## Zr6NiBi2 (space group P-62m)
PET-OMat-S (machine-learned potential) results
volume: 22.3 Å³ per atom

## Cu3Au-type TiPt3, -2% [110] uniaxial strain
r2SCAN results
energy relative to the unstrained cell: 6.624 meV/atom
uniaxial stress, positive in tension: -7.345 GPa

## NaLi2MoF6 (space group R-3)
PBEsol results
remark: doubtful: two programs disagree under PBEsol
largest spin moment on one atom: 2.535 μB

## SrCaOsH6 (space group F-43m)
RPA@r2SCAN results
formation energy: -0.60 eV per atom

## beta-manganese dioxide (space group P42/mnm)
LDA results
density of states within about 0.2 eV of the Fermi level: 0.375 states/eV per atom
largest spin moment on one atom: 2.283 μB
experiment: ordered moment 2.34 μB (for Mn)

## MoSeTe (space group P3m1), in the MnSeTe lattice
r2SCAN results
density of states within about 0.2 eV of the Fermi level: 0.495 states/eV per atom
mean Fermi velocity: 1.819 10⁵ m/s

## Mn6ZnSn (space group Pm), at 4 GPa
PBEsol results
net magnetic moment: 0.02 μB per atom

## Hg2CdSeTe2 (space group P3m1)
r2SCAN results
volume: 33.3 Å³ per atom

## Ba6Cu5O15 (space group R32)
r2SCAN results
density of states within about 0.4 eV of the Fermi level: 0.426 states/eV per atom
spin polarisation near the Fermi level: 71.02 %
largest spin moment on one atom: 0.799 μB

## C18H14O2S2 (space group P-1)
r2SCAN+D3(BJ) results
mean electron effective mass: 1.21 electron masses

## PtS (space group P42/m)
sX-LDA results
theoretical smallest direct gap: 1.295 eV
experiment: PtS (P42/mmc): band gap 0.64 eV (thermal gap)

## AlPd3 (space group Pm-3m)
r2SCAN results
density of states within about 0.4 eV of the Fermi level: 0.680 states/eV per atom